According to MACE-MPA-0 (machine-learned potential), SnNb<sub>2</sub>Ti (space group No. 216) has an average volume per atom of 18 Å³/atom.
At the HSE06 hybrid DFT level, Ni<sub>9</sub>Nb<sub>4</sub>Ti<sub>2</sub> (space group No. 8) shows an average volume per atom of 13 Å³/atom.
At the GGA-PBEsol level, Ni<sub>6</sub>RhZr<sub>2</sub> (space group No. 12) shows an average volume per atom of 13 Å³/atom.
At the r2SCAN meta-GGA level, AgNa<sub>3</sub>Te<sub>4</sub>O<sub>14</sub> (space group No. 12) shows an average volume per atom of 12 Å³/atom.
At the SevenNet-l3i5 (machine-learned potential) level, Ru<sub>2</sub>YCP (space group No. 63) shows an average volume per atom of 15 Å³/atom.
According to r2SCAN meta-GGA, GaMg<sub>2</sub>PN<sub>4</sub> (space group No. 31) has an average volume per atom of 11 Å³/atom.
At the r2SCAN meta-GGA level, Ga<sub>2</sub>NiRhLa (space group No. 129) shows an average volume per atom of 18 Å³/atom.
At the rev-vdW-DF2 level, GaAl<sub>5</sub>Se<sub>6</sub> (space group No. 8) shows an average volume per atom of 25 Å³/atom.
According to PET-OMat-S (machine-learned potential), SnGa<sub>2</sub>MgN<sub>4</sub> (space group No. 25) has an average volume per atom of 13 Å³/atom.
According to MACE-MPA-0 (machine-learned potential), Ca2MgTl4Al2 (space group C2/m) has an average volume per atom of 26 Å³/atom.
According to MACE-MPA-0 (machine-learned potential), tin(II) telluride (SnTe) (space group No. 194) has an average volume per atom of 33 Å³/atom. In the lab, SnTe (Fm-3m) shows a volume of 31.45 Å³/atom (diffraction).
According to PET-OMat-S+D3(BJ) (machine-learned potential), Al<sub>3</sub>Co<sub>3</sub>Nb<sub>2</sub>TaLi<sub>3</sub> (space group No. 44) has an average volume per atom of 13 Å³/atom.